{"formula": "Na12Co4SiO4(CO3)4(PO4)3", "sg": "P1", "xc": "r2SCAN+U", "remark": "the magnetic order is undecided", "largest atomic moment [μB]": 2.89, "magnetisation [T]": 0.02, "lead of parallel spins over the best other order [meV per magnetic atom]": -4}
{"formula": "2H-SiC", "sg": "P63mc", "xc": "HSE", "calculated least direct gap [eV]": 5.06, "lab value": "SiC (3C, F-43m): smallest direct gap = 5.8 eV (X5v-X1c critical point transition, assigned with band calculation, reflectivity)"}
{"formula": "Cs2WO4", "sg": "Pnma", "case": "(010) surface", "xc": "r2SCAN+rVV10", "surface energy [J/m2]": 0.33}
{"formula": "GaGe2Bi", "sg": "I-42d", "xc": "r2SCAN+rVV10", "shear modulus [GPa]": 31, "Young's modulus [GPa]": 79}
{"formula": "InNbTeO5(TeO3)", "sg": "Pca21", "xc": "r2SCAN+rVV10", "density [g/cm³]": 6.22, "energy above competing phases [meV/atom]": -9, "cohesive energy [eV/atom]": 4.95}
{"formula": "V3Pd", "sg": "Fm-3m", "xc": "r²SCAN", "volume [Å³/atom]": 14.0, "lab value": "V3Pd (Pm-3n): volume = 13.96 Å³/atom (diffraction)"}
{"formula": "InSbSe3", "sg": "Pnma", "xc": "r2SCAN+rVV10", "formation energy [eV/atom]": -0.49}
{"formula": "Zr10Si3Sb3", "sg": "P-62m", "case": "N interstitial", "xc": "r²SCAN", "binding energy of one added N atom [eV]": 4.02, "volume that one added N atom takes up [Å³]": -5.5, "change of the cell's net moment with one N atom added [μB]": 0.00}